Ca<sub>4</sub>SbBiO in I4mm was studied in LDA, where its lowest Γ-point phonon frequency excluding acoustic modes (imaginary reported as negative) equals 70.67 cm-1.

Within HSE06, Ca3SnO in Pm-3m (on the lattice of Sr3SnO) is found to have a calculated band-gap energy of 0.60 eV.

Nd<sub>4</sub>NiAs in P4/mcc was studied in PBE, where its lattice parameter along the a axis equals 7.052 angstrom and its lattice parameter c equals 6.628 angstrom.

Within PBE+U, cryolite-type trisodium hexafluorochromate is found to have a formation energy per atom of -3.08 eV/atom.

YScN2 in P4/mmm (-3% uniaxial strain along [100]) was studied in PBE, where its E<sub>strained</sub> − E<sub>unstrained</sub> equals 12.52 meV/atom and its σ (uniaxial, tension positive) equals -10.24 GPa.

Ta2NbC3 in P-6 (on the lattice of Ta2NbN3) was studied in PBE, where its electronic DOS in a window of about ±0.2 eV centered on the Fermi energy equals 0.708 states/eV per atom.

Within PBE, Mn<sub>3</sub>InN in Pm-3m is found to have a formation energy per atom of -0.14 eV/atom.

CuMnO<sub>2</sub> in C2/m (uniaxial strain ∥ [010]: +1.5%) was studied in PBEsol, where its net magnetization equals 1.00 μ_B/atom.

Within PBE+D3(BJ)+U, AgCu<sub>3</sub>O<sub>2</sub> in Cmce (ε<sub>biax</sub> = +1% in the (001) plane) is found to have a calculated band-gap energy of 0.56 eV.

Li2AgH3 in C2/m was studied in SevenNet-0+D3(BJ) (machine-learned potential), where its formation energy per atom equals -0.28 eV/atom.

SrCaTiSnO6 in I-4 (-1.5% biaxial strain in the (100) plane) was studied in PET-OMat-S (machine-learned potential), where its average volume per atom equals 12.4 Å³/atom.

Within optB88-vdW, In4SeS3 in P-3m1 (P-3m1 order with 17% unlike pairs) is found to have a calculated band-gap energy of 0.59 eV.

Within PBEsol, Mn<sub>2</sub>Co<sub>5</sub>Ni in P4/mmm (remark: doubtful) is found to have a formation energy per atom of 0.05 eV/atom.

Within r2SCAN, ordered Hf<sub>0.125</sub>Ti<sub>0.875</sub>Si in Pm (uniaxial strain ∥ [010]: +1%) is found to have an electronic DOS in a window of about ±0.4 eV centered on the Fermi energy of 0.360 states/eV per atom, an E<sub>strained</sub> − E<sub>unstrained</sub> of 0.873 meV/atom and a σ (uniaxial, tension positive) of 2.098 GPa.

Cs<sub>2</sub>LiLaCl<sub>6</sub> (cesium lithium lanthanum chloride) in P4/mmm was studied in PET-MAD-S 1.6 (machine-learned potential), where its elastic tensor component C<sub>44</sub> equals 9.84 GPa.

Within rVV10, TaVSn2S6TeSe in P3m1 (+2.4% biaxial strain in the (0001) plane, other dimensions held) is found to have an average nearest-neighbour interatomic distance of 2.592 angstrom, a shortest S nearest-neighbour distance of 2.387 angstrom and a distance from sulfur to the furthest atom in its first coordination sphere of 2.623 angstrom.

Within PBE, ordered InGa<sub>0.5</sub>Al<sub>0.5</sub>O<sub>3</sub> in P-6m2 (ε<sub>biax</sub> = +0.5% in the (0001) plane) is found to have an average volume per atom of 11.7 Å³/atom.

GaAl<sub>6</sub>P<sub>7</sub> in R3m (uniaxial strain ∥ [1-100]: +3%) was studied in revPBE, where its calculated E<sub>g</sub> (direct) equals 1.911 eV.

CoCu5 in P4/mmm was studied in RPBE, where its electronic DOS in a window of about ±0.2 eV centered on the Fermi energy equals 0.555 states/eV per atom, its spin polarization near E<sub>F</sub> equals -48.06 % and its maximum spin magnetic moment on a single atom equals 1.738 μB.

ZrTaN<sub>2</sub> in P-3m1 (cell parameters taken from ZrMoN<sub>2</sub>) was studied in LAK, where its calculated band-gap energy equals 0.00 eV.

ZrSi<sub>2</sub>Ge<sub>3</sub> in P3m1 was studied in PBEsol, where its calculated E<sub>g</sub> (direct) equals 0.327 eV.

spinel nickel(II) chromite in Fd-3m (under biaxial strain of +4.5% in the (001) plane, other dimensions fixed) was studied in optB88-vdW, where its net magnetization equals 0.57 μ_B/atom. Experimentally, unstrained NiCr2O4 (spinel, Fd-3m) has a saturation moment per atom of 0.0471 μB.

Within r2SCAN, Sc<sub>3</sub>AlO<sub>6</sub> in R-3 (remark: doubtful) is found to have a harmonic mean of the directional hole effective masses of 2.723 mₑ.

IrPtSi2 in Pmn21 (+4.5% shear strain between [010] and [100]) was studied in PBEsol, where its electronic DOS in a window of about ±0.2 eV centered on the Fermi energy equals 0.131 states/eV per atom, its E<sub>strained</sub> − E<sub>unstrained</sub> equals 7.933 meV/atom and its shear stress component equals 3.863 GPa.

Nb<sub>2</sub>CN in C2/m (uniaxial strain ∥ [100]: +3%) was studied in PBE, where its electronic DOS in a window of about ±0.4 eV centered on the Fermi energy equals 0.366 states/eV per atom, its E<sub>strained</sub> − E<sub>unstrained</sub> equals 13.08 meV/atom and its σ (uniaxial, tension positive) equals 11.97 GPa.

Ge<sub>2</sub>SiN<sub>4</sub> in I-42d (uniaxial strain ∥ [100]: +1.5%) was studied in PBEsol, where its calculated band-gap energy equals 2.28 eV.

ordered W<sub>0.5</sub>Mo<sub>0.5</sub>Ni in Pmm2 (ε<sub>biax</sub> = +1.6% in the (100) plane) was studied in PET-OMat-S (machine-learned potential), where its E<sub>strained</sub> − E<sub>unstrained</sub> equals 8.240 meV/atom and its ⟨σ<sub>∥</sub>⟩ (tension positive) equals 6.358 GPa.

Ni<sub>2</sub>CuIn in Amm2 was studied in PBEsol, where its formation energy per atom equals -0.09 eV/atom.

Within r2SCAN, ordered Ta<sub>0.5</sub>Nb<sub>0.5</sub>As<sub>0.5</sub>P<sub>0.5</sub> in Pmm2 is found to have a distance from arsenic to the furthest atom in its first coordination sphere of 2.616 angstrom.

Within MACE-MPA-0 (machine-learned potential), CrNiAs in P-62m (-1.2% biaxial strain in the (0001) plane) is found to have an average volume per atom of 13.3 Å³/atom. In experiments on unstrained CrNiAs (P-62m), the volume is 13.09 Å³/atom (diffraction).

Within PET-OMat-S (machine-learned potential), manganese aluminium boride MAB phase in Cmmm (-2.4% axial strain along [100] at fixed cross-section) is found to have an E<sub>strained</sub> − E<sub>unstrained</sub> of 7.708 meV/atom and a σ (uniaxial, tension positive) of -11.67 GPa.

Within PBEsol, B3 silver monochloride is found to have a Δn (n<sub>e</sub> − n<sub>o</sub>) of 0.000.